First-principles data

Br1 I6 Rb1 (#12), on the lattice of CsBrI6 / r2SCAN (remark: doubtful) / extinction coefficient at 589 nm 0.945
H8 Mn3 O12 P2 (#14) / PBEsol+U (remark: not the ground state) / largest spin moment on one atom 4.667 μB
Se3 Te2 (#9), +3.6% biaxial strain in the (001) plane, other dimensions held / HSE06+D3(BJ) / computed band gap 1.54 eV; vs observed: Te0.4Se0.6 (alloy, P3121): band gap = 1.25 eV (film, transmittance and reflectance)
ScWB2 (Amm2) / r2SCAN / density of states within about 0.2 eV of the Fermi level 0.318 states/eV per atom
Cd2 Hg1 Mg2 S4 Se1 (#44) / PBEsol / volume 19.7 Å³ per atom
Cu2 La1 Ni1 (#160) / PET-OMat-S (machine-learned potential) / lowest optical phonon at the zone centre (negative if imaginary) 72.99 cm⁻¹
As3 Cl3 S2 Se1 (#1), P1 order with 53% unlike pairs / rVV10 / formation energy -0.50 eV per atom
As2 Cs1 Mg4 Sb1 (#123), +1% biaxial strain in the (100) plane / PET-OMat-S (machine-learned potential) / volume 30.1 Å³ per atom
CoNi2Ga (P4/mmm) / PBEsol+SOC / magnetic moment 0.46 μB per atom
Mg1 Pt2 Zr1 (#131) / r2SCAN / density of states within about 0.4 eV of the Fermi level 0.573 states/eV per atom
Be1 Hg2 S1 Se2 (#36) / LDA (remark: doubtful: it includes the strain energy of another functional's geometry) / formation energy -0.46 eV per atom
Al1 Co1 Y1 (#62) / PET-OMat-S (machine-learned potential) / shear modulus (Hill average) 45.03 GPa / Young's modulus (Hill average) 116.0 GPa / Poisson's ratio (Hill average) 0.288 / longitudinal speed of sound in a polycrystal 5.302 km/s / transverse speed of sound in a polycrystal 2.894 km/s / elastic Debye temperature 366.7 K